First-principles data

TiAl₃ (space group P4/mmm, tetragonal), using the CoAl₃ cell parameters; rSCAN; calculated bandgap energy: 0.0 eV [lab value: unstrained TiAl3 (phase not stated): band gap 0 eV (metallic, no gap)]
NbIr3 (space group Pm-3m); PET-OMAD-S (machine-learned potential); Hill shear modulus: 191.2 GPa; E_Hill: 474.3 GPa; elastic stiffness c11: 493.6 GPa; elastic stiffness c12: 209.5 GPa; elastic stiffness c44: 233.4 GPa; ν_H: 0.240
CuZnP (space group F-43m, cubic); PET-OMat-S (machine-learned potential); longitudinal sound velocity v_l (polycrystalline): 5.029 km/s; transverse elastic wave velocity in the polycrystal: 2.737 km/s; elastic Debye temperature θ_D: 366.8 K
face-centered cubic Al, biaxial ε_∥ = +1%, (110) plane; r2SCAN meta-GGA (remark: doubtful: the k-mesh, or the interpolation on it, may be too coarse); elastic strain energy: 1.776 meV atom⁻¹; mean biaxial stress (tension positive): 1.966 GPa
Al₄P₃As (space group R3m, rhombohedral); DFT-LDA; transverse elastic wave velocity in the polycrystal: 4.062 km/s; elastic Debye temperature θ_D: 491.2 K
rutile-type RuO₂; GGA-PBEsol; bulk modulus B: 285 GPa [lab value: bulk modulus 270 GPa (rutile, isothermal)]
C54 TiSi2 (space group Fddd); DFT-LDA; cell volume per atom: 14 Å³/atom [lab value: volume 14.14 Å³/atom (diffraction)]
GaAl₂BN₄ (space group I-42m, tetragonal); PET-MAD-S 1.6 (machine-learned potential) (remark: without LO-TO splitting); highest Γ-point phonon frequency: 797 cm-1
cubic BAs, biaxial ε_∥ = +1.6%, (111) plane; GFN1-xTB (tight binding); average electron effective mass: 0.36 m_0
SrCd₂Ga₂ (space group I4/mmm, tetragonal); GGA-PBEsol; cell volume per atom: 23 Å³/atom
BeZnS2 (space group P-4m2); MACE-MPA-0 (machine-learned potential); lowest Γ-point phonon frequency excluding acoustic modes (imaginary reported as negative): 139.2 cm-1
LiMgRhSn (space group F-43m); PET-OMAD-S (machine-learned potential); cell volume per atom: 16 Å³/atom
TiSiC₂ (space group P3m1, trigonal); TPSS (remark: doubtful); average electron effective mass: 0.29 m_0
beta-brass (CuZn) (space group Pm-3m, cubic); GGA-PBEsol; elastic stiffness c44: 100.3 GPa; ν_H: 0.375 [lab value: C44 82.2 GPa (beta-brass, single crystal, 298 K, ultrasonic pulsing), Poisson's ratio 0.356 (298 K, adiabatic, Hill average of single-crystal elastic constants, ultrasonic)]
zinc-blende ZnO, -1.2% axial strain in the [110] direction; MACE-MPA-0 (machine-learned potential); elastic strain energy: 0.661 meV atom⁻¹; uniaxial tensile stress (negative in compression): -1.419 GPa
MgZnSe2 (space group R-3m); HSE06 hybrid DFT; calculated bandgap energy: 1.2 eV
Cu3Al2InO6 (space group C2/m); GGA-PBEsol; theoretical density: 5.687 g/cm3; average nearest-neighbor distance: 1.885 Å; lattice parameter along the a axis: 5.195 Å; b lattice parameter: 9.007 Å; c-axis lattice parameter: 5.944 Å; β angle of the conventional unit cell: 107.0 °
NiAs-type ScTe; PW91; elastic stiffness c13: 58.83 GPa; elastic stiffness c33: 101.5 GPa; elastic stiffness c44: 59.41 GPa; ν_H: 0.278; longitudinal sound velocity v_l (polycrystalline): 4.393 km/s; transverse elastic wave velocity in the polycrystal: 2.436 km/s
Sr₆SnPbO₂ (space group Fm-3m, cubic); PET-OMAD-S (machine-learned potential); Hill shear modulus: 36.21 GPa; E_Hill: 85.96 GPa; maximum phonon frequency at Γ (simulation cell): 321.7 cm-1; Sr₃PbO–Sr₃SnO mixing energy (Pm-3m endmembers as reference): 0.073 meV atom⁻¹; ν_H: 0.187; longitudinal sound velocity v_l (polycrystalline): 4.127 km/s
InGaN₂ (space group R-3m, rhombohedral); GGA-PBEsol; cell volume per atom: 11 Å³/atom
half-Heusler TiNiGe (space group F-43m); DFT-LDA; E_f: -0.8 eV/atom
B1 PbS; GGA-PBEsol; bulk modulus B: 60 GPa [lab value: bulk modulus 52.9 GPa]
Al₂PSb (space group P-4m2, tetragonal), -0.75% axial strain in the [001] direction; PBE+D3; hole eff. mass (directional harmonic avg.): 0.243 m_0
HfWTiC (space group P-6m2, hexagonal); GGA-PBEsol (remark: without LO-TO splitting); highest Γ-point phonon frequency: 646 cm-1